PbDyBiS4 (Pnma); r²SCAN (remark: 4f levels left out); calculated E_gap: 1.62 eV
Pt7Sn3Se12 (P3m1); HSE; calculated E_gap: 1.17 eV
Cs2CdPb4 (Imm2); r2SCAN, of the electrons alone, at long wavelengths; refractive index anisotropy (Δn): 1.290; refr. index: 3.006
KSnH3 (R3m); r2SCAN+rVV10; net magnetization: 0.00 μB/atom
LaMnH9 (P-6m2); GGA-PBEsol; volume per atom: 7.0 Å^3/atom
ScAl3O3N2 (P63mc); r²SCAN; net magnetization: 0.00 μB/atom
CsHgScS3 (P21/m); r2SCAN+rVV10; net magnetization: 0.00 μB/atom
Au2GeS3 (Cmc21); r²SCAN; volume per atom: 23.9 Å^3/atom
RbAu(SeO4)2 (C2/m); the Bethe-Salpeter equation (on r2SCAN's bands); total oscillator strength density of the lowest-lying bright exciton: 0.13 per nm³; energy of the lowest singlet exciton relative to the lowest triplet: 353.3 meV; f_osc (first bright exciton, optimal polarization): 0.4 per nm³; E_b^BSE (lowest singlet exciton): 1.782 eV; energy offset ΔE of the lowest optically bright exciton from the lowest singlet state: 1200 meV
Cr4AlB4 (Immm); r²SCAN; mass density: 5.80 g/cc; formation energy ΔE_cp relative to the most competing phases: -11 meV/atom; cohesion energy: 5.12 eV/atom; D(E_F): 0.32 per eV per atom
Ruddlesden-Popper Sr2ZrO4 (I4/mmm); r2SCAN+rVV10; formation energy from the elements: -3.44 eV/atom
delafossite CoPtO2; r²SCAN; calculated E_gap: 0.00 eV [lab value: band gap 0 eV (delafossite 3R, metallic, no gap)]
La2InGaO6 (P21/c); r²SCAN; electronic dielectric constant: 4.55; minimum optical phonon frequency at q = 0: 85 cm^-1; highest zone-centre vibrational frequency including the LO shift: 651 cm^-1
Li2TlIn (Fm-3m); anisotropic Eliashberg theory in r2SCAN; superconducting transition temperature from anisotropic Eliashberg theory with the r2SCAN functional: 3.0 K
Mg2ScNbO6 (R3); r²SCAN; net magnetization: 0.00 μB/atom
KYNi3As3O (P4/nmm); GGA-PBEsol; net magnetization: 0.00 μB/atom